Calculated properties

With DFT-r2SCAN, we obtain for tetragonal Li$_{2}$CaSnS$_{4}$ [I-42m] a hydrostatic piezoelectric coefficient d$_{h}$ of 0.0 pC/N, a largest shear piezoelectric strain constant of 143.8 pC/N and a max. thickness-shear k² of 33.6 %. With DD-r2SCANH with spin-orbit coupling, we obtain for SnSe2 [P42/nmc] a calculated band gap E$_{g}$ of 1.22 eV. In the lab, SnSe2 (phase not stated) shows a band gap of 1.0 eV (single crystal, indirect, forbidden transitions, optical absorption). With DFT-PBEsol, we obtain for LiBeP [P63mc] a volume per atom of 11.8 Å3/atom. Measurements on LiBeP (P4/nmm) find a volume of 13.15 Å³/atom (diffraction). Calculations on hexagonal BaTiSi$_{3}$O$_{9}$ [P-6c2] with DFT-r2SCAN yield a hydrostatic piezoelectric coefficient d$_{h}$ of 0.0 pC/N, a largest shear piezoelectric strain constant of 0.2 pC/N and a max. thickness-shear k² of 0.0 %. With r2SCAN+rVV10, we obtain for cubic CsNbI$_{6}$ [F-43m] an enthalpy of formation of -0.82 eV atom⁻¹. With DFT-HSE06, we obtain for rock-salt BaTe [Fm-3m] a net magnetization of 0.00 μB per atom. Calculations on monoclinic InGa$_{2}$AsP$_{2}$ [C2] with r2SCAN+rVV10 yield a volume per atom of 22.6 Å3/atom. Calculations on hexagonal ThIrP [P-6m2] with DFT-r2SCAN yield a mass density of 12.64 g/cc, a signed distance to the hull of all other phases (positive above) of 25 meV per atom, an E$_{coh}$ of 6.86 eV atom⁻¹ and a Fermi-level density of states of 0.49 per eV per atom. Calculations on cubic Pt$_{4}$Zn$_{3}$Ge$_{5}$ [P-43m] with DFT-r2SCAN yield an enthalpy of formation of -0.38 eV atom⁻¹. With DFT-r2SCAN, we obtain for trigonal Pt$_{3}$Ga$_{2}$Al$_{4}$ [P-3m1] a width of the photon-energy interval showing hyperbolic behaviour of 0.00 eV, a CIELAB chroma of 28, a CIELAB lightness of 93, a CIELAB a* of -8, a CIE 1976 colour parameter b* of 27 and a minimum plasma frequency over polarization directions of 7.34 eV. Calculations on CaSmCuCoO6 [Cm] with DFT-r2SCAN yield a mass density of 6.42 g/cc and a signed distance to the hull of all other phases (positive above) of 124 meV per atom. With DFT-HSE06, we obtain for orthorhombic Pb$_{2}$SnF$_{6}$ [Pcc2] a calculated minimum direct band gap of 4.54 eV and a calculated band-gap energy (incl. SOC) of 4.24 eV. With r2SCAN+rVV10, for the best-conducting or the mean polarisation, we obtain for monoclinic CdSb$_{7}$As [Cm] (wavelength: 633, thickness: 10) a lowest plasmon energy for the most conductive or the average polarisation of 15.00 eV. Calculations on ullmannite-type PdSbS [P2$_{1}$3] with DFT-r2SCAN yield a net magnetization of 0.00 μB per atom. Calculations on monoclinic Ca$_{5}$Sb$_{6}$P$_{2}$ [C2/m] with DFT-r2SCAN yield a net magnetization of 0.00 μB per atom. Calculations on trigonal Tl$_{2}$BaSe$_{2}$ [P-3m1] with r2SCAN+rVV10 yield a mass density of 6.78 g/cc, a signed distance to the hull of all other phases (positive above) of 27 meV per atom and an E$_{coh}$ of 3.66 eV atom⁻¹.